Simulation summary

[hybrid DFT (HSE06)] Sm₃BiO₆ in R-3, No. 148 (remark: 4f levels left out): calculated smallest direct gap = 3.85 eV
[r2SCAN+rVV10] Al2SiTe in I-42d, (100) surface: E_surf = 0.9 J/m2
[r2SCANh] TiGe₁₁N₁₆ in Pm, No. 6: V/N = 12 Å^3/atom
[DFT (r2SCAN)] UCu₄Si₂ in Cmmm, No. 65: elongation of the crystal's equilibrium form = 1, flatness of the equilibrium crystal habit = 1.15, proportion of the equilibrium particle surface occupied by the dominant facet type = 25 %, average surface energy of the equilibrium crystal shape = 1.553 J/m2, formation energy ΔE_f for a 5 nm crystallite = -0.094 eV atom⁻¹, sphericity of the Wulff shape = 0.95
[DFT (r2SCAN)] RbAlO2 in Fd-3m: V/N = 16 Å^3/atom [expt.: volume 15.47 Å³/atom (diffraction)]
[r2SCAN+rVV10] NaScTe₂ in R-3m, No. 166: B_0 = 37 GPa
[DFT (r2SCAN)] Mg₁₆Hf₇ZrO₃₂ in C2/m, No. 12: B_0 = 143 GPa
[DFT (r2SCAN)] brannerite-type MnV₂O₆ in C2/m, No. 12 (remark: the magnetic order is undecided): largest site-resolved magnetic moment = 3.94 μB, magnetisation μ_0M = 0.00 T, magnetic energy difference ΔE = E_other − E_FM (lowest-energy other order) = -1 meV per magnetic atom
[hybrid DFT (HSE06)] AgBi₄Cu₃W₈O₃₂ in P-1, No. 2: calculated electronic band gap = 2.5 eV
[DFT (r2SCAN)] HfTaB₃ in Cmcm, No. 63, (101) surface plane: E_surf = 3.2 J/m2
[r2SCAN+rVV10] B4 MgS: density = 2.09 g/cc, decomposition energy (negative if stable) = 48 meV per atom, atomisation energy per atom = 4.09 eV atom⁻¹ [expt.: MgS (Fm-3m): density 2.66 g/cm³ (calculated from X-ray cell), cohesive energy 185 kcal/mol, or 4.01 eV per atom (298 K)]
[DFT (r2SCAN)] SrSnS3 in Pnma, (101) surface: E_surf = 0.5 J/m2
[DFT (r2SCAN)] NbV in Pm-3m, No. 221: density = 7.44 g/cc, decomposition energy (negative if stable) = 77 meV per atom, atomisation energy per atom = 5.52 eV atom⁻¹, density of states at the Fermi level = 1.57 per eV per atom
[DFT (r2SCAN)] CaCu₃Mn₂Ru₂O₁₂ in C2/m, No. 12, (001) surface plane: energy of adsorption of H₂O (r²SCAN meta-GGA) = -1.49 eV, energy of adsorption of NH₃ (r²SCAN meta-GGA) = -1.89 eV, E_ads(H₂O) − E_ads(NH₃) (r2SCAN) = 0.402 eV
[DFT (r2SCAN)] BiCu₃Se₄ in I-42m, No. 121, neutral Cu vacancy (V_Cu), Cu-rich regime: E_f = 0.8 eV
[DFT (r2SCAN)] HfTaC in Pnma: net magnetization = 0.0 Bohr magnetons per atom
[DFT (r2SCAN)] ZrMoN in P4/nmm, No. 129: formation energy of the most stable exchange antisite pair = 3.33 eV
[DFT (r2SCAN)] InTaO₄ in C2/m, No. 12: STH level depth = 1.85 eV, E_ST (hole) = 0.691 eV
[DFT (r2SCAN)] CdIn₂Se₄ in I-42m, No. 121, (001) surface plane: E_surf = 0.4 J/m2
[r2SCANh] Mg5ZnN4 in Pmmn: calculated electronic band gap = 2.1 eV
[DFT (r2SCAN)] Fe3C-type Pt₃Si: formation energy from the elements = -0.5 eV atom⁻¹ [expt.: Pt3Si (phase not stated): formation enthalpy -211 kJ/mol (298 K)]
[hybrid DFT (HSE06)] Mg4TeSe3 in R-3m: calculated electronic band gap = 1.1 eV
[r2SCAN+rVV10] α-AgSbS2 in C2/c: average electron effective mass = 0.73 mₑ
[r2SCAN+D4] GeTe in Pnma, No. 62: energy barrier for interlayer sliding = 3.16 meV Å⁻², interlayer sliding barrier (at the harder gap if there are two) = 3.16 meV Å⁻²
[r2SCAN+rVV10] ordered Sr₀.₅Ca₀.₅I₂ in P2/m, No. 10: formation energy from the elements = -1.9 eV atom⁻¹
[the study of a defect (r2SCAN+rVV10, against HSE06's band edges)] Ag3InGa2Se6 in I-4, Sn on In's site: E_f(defect) at E_F = (E_V + E_C)/2 for the most favorable chemical potentials = 0.32 eV
[r2SCAN+U+rVV10] tephroite (Mn₂SiO₄): elongation of the crystal's equilibrium form = 1.04, flatness of the equilibrium crystal habit = 1.22, proportion of the equilibrium particle surface occupied by the dominant facet type = 20 %, average surface energy of the equilibrium crystal shape = 1.24 J/m2, formation energy ΔE_f for a 5 nm crystallite = -2.403 eV atom⁻¹, sphericity of the Wulff shape = 0.94
[r2SCAN+rVV10] MnPt₂Se₆ in P-31m, No. 162 (remark: the magnetic order is undecided): largest site-resolved magnetic moment = 3.35 μB, magnetisation μ_0M = 0.19 T, magnitude of the spin polarization at the Fermi level = 69 %, magnetic energy difference ΔE = E_other − E_FM (lowest-energy other order) = 2 meV per magnetic atom
[hybrid DFT (HSE06)] Cd3Te2S in P3m1: calculated smallest direct gap = 0.99 eV, calculated E_g^SOC = 0.69 eV
[r2SCAN+U] Na₃MoO₄ in P2/c, No. 13 (remark: the magnetic order is undecided): largest site-resolved magnetic moment = 0.53 μB, magnetisation μ_0M = 0.12 T, magnetic energy difference ΔE = E_other − E_FM (lowest-energy other order) = 0.0 meV per magnetic atom
[DFT (r2SCAN)] Ca₂₄Hf₃NbO₃₂ in P4/mmm, No. 123: formation energy from the elements = -3.3 eV atom⁻¹
[r2SCANh] Ga12Al3BP16 in I-43m: V/N = 20 Å^3/atom